TiWC (P3m1), +2% biaxial strain in the (10-10) plane; r²SCAN; calculated E_gap 0.00 eV
In2GaAlSb4 (Fmm2), -0.75% biaxial strain in the (001) plane; MACE-MPA-0+D3(BJ) (machine-learned potential); V/N 31.4 Å3/atom
cuprite (Cu2O); r2SCAN+rVV10; incompressibility 130 GPa [observed: bulk modulus 105 GPa]
CuPt-ordered Ga0.5Al0.5As (#160), -3% uniaxial strain along [0001]; GFN1-xTB (tight binding) (remark: without LO-TO splitting); ω_max(Γ) 338 cm⁻¹
tin lead germanide (SnPbGe2) (#160); GGA-PBEsol; heat of formation 0.16 eV/atom
C15 MgZn2; PET-OMAD-S (machine-learned potential); V/N 15.9 Å3/atom [observed: MgZn2 (P63/mmc): volume 16.23 Å³/atom (diffraction)]
MnAl intermetallic (#221), on the lattice of MnZn; GGA-PBE (remark: doubtful); N(E) within ~0.4 eV of EF 1.583 states/eV per atom
TiSiO4 (#216), +2.4% shear strain between [110] and [001]; GGA-PBE (remark: doubtful); effective mass of electrons 3.83 mₑ